Computed values

PW91 run on SnAs₂S₂Te₂ [I4̄m2, no. 119] finished: density of states within about 0.2 eV of the Fermi level = 0.604 states/eV per atom
HSE06@PBE run on Si₅GeN₈ [Pm, no. 6] finished: calculated band gap = 5.60 eV
DFT-r2SCAN run on MoMnN [P2/c] finished: net moment = 0.89 μB/atom
MACE-MPA-0+D3(BJ) (machine-learned potential) run on Cs3ZnCl5 [I4/mcm], +1.5% uniaxial strain along [110] finished: energy relative to the unstrained cell = 0.348 meV/atom, uniaxial stress, positive in tension = 0.211 GPa
DFT-PBEsol run on GdPtHgAg [F4̄3m, no. 216] finished: net moment = 1.78 μB/atom
DFT-PBE run on Rb₂O₆BrCl [Cm, no. 8] finished: hole mass (harmonic mean over directions) = 2.362 m_e
PBE+D3(BJ) run on Sn3S2Se4 [C2/m] (remark: doubtful) finished: hole mass (harmonic mean over directions) = 0.689 m_e
DFT-PBE run on YScInN₃ [P3m1, no. 156] (remark: doubtful: it includes the strain energy of another functional's geometry) finished: energy of formation = -1.06 eV/atom
SevenNet-l3i5 (machine-learned potential) run on alpha′-CoFe finished: energy of formation = -0.04 eV/atom
DFT-PBEsol run on Ag2PdPbO4 [I-4m2], at 4.5 GPa finished: lattice constant a = 4.543 Å, lattice constant c = 9.948 Å, density = 9.597 g/cm³, mean distance to the nearest neighbour = 2.184 Å, shortest distance from Pd to its first shell of neighbours = 2.003 Å, longest distance from Pd to its first shell of neighbours = 2.003 Å
PBE0@PBE run on CaHfO₂S [P4/mmm, no. 123], at 6 GPa finished: calculated band gap = 4.64 eV
DFT (LDA) run on Lu2AuAlSe5 [P3m1], at 2 GPa finished: density of states within about 0.2 eV of the Fermi level = 0.162 states/eV per atom
SevenNet-0+D3(BJ) (machine-learned potential) run on SrCaHf2O6 [P4/mmm], on the lattice of SrPbHf2O6 (remark: without LO-TO splitting) finished: top optical phonon = 793 cm-1
DFT-HSE06 run on MoSn2Se6 [C2/m] finished: calculated band gap = 0.00 eV
HSE06@PBE run on CaSnCl₄ [P4/nmm, no. 129], at 2 GPa finished: calculated smallest direct gap = 4.169 eV
DFT-r2SCAN run on cubic perovskite SrSnO₃ finished: lattice constant a = 4.067 Å, density = 6.279 g/cm³, mean distance to the nearest neighbour = 2.202 Å; vs experiment: SrSnO3 (perovskite, Pnma): density 6.434 g/cm³ (from unit-cell volume)
DFT-PBE run on Cd₄S₃Se [Cm, no. 8], -1.5% biaxial strain in the (001) plane finished: lattice constant a = 15.43 Å, lattice constant b = 4.183 Å, lattice constant c = 7.418 Å, density = 4.867 g/cm³, mean distance to the nearest neighbour = 2.571 Å, shortest distance from S to its first shell of neighbours = 2.554 Å
rigid-ion Morse (force field) run on Sr₂TiSnO₆ [P4/mmm, no. 123], at 9 GPa (remark: without LO-TO splitting) finished: top optical phonon = 858 cm-1
DFT-r2SCAN run on B2 CoGa [Pm-3m], -1.5% biaxial strain in the (001) plane finished: volume = 11.4 Å³/atom; vs experiment: unstrained CoGa (Pm-3m): volume 11.98 Å³/atom (diffraction)
GW (G₀W₀@PBE) run on ScInAlN₃ [P3m1, no. 156] finished: calculated band gap = 2.81 eV
DFT-PBEsol run on TaW3 [Cmmm] finished: volume = 16.1 Å³/atom
DFT-PBE run on Ag₄CuInSn₂ [Pm, no. 6], -3% biaxial strain in the (010) plane, other dimensions held (remark: doubtful) finished: energy relative to the unstrained cell = 17.55 meV/atom
DFT (LDA) run on TaMoN [P3m1, no. 156] finished: density of states within about 0.2 eV of the Fermi level = 0.640 states/eV per atom, mean Fermi velocity = 5.424 10⁵ m/s
MS2 run on AuGaTe₂ [P4/nmm, no. 129] finished: density of states within about 0.4 eV of the Fermi level = 0.418 states/eV per atom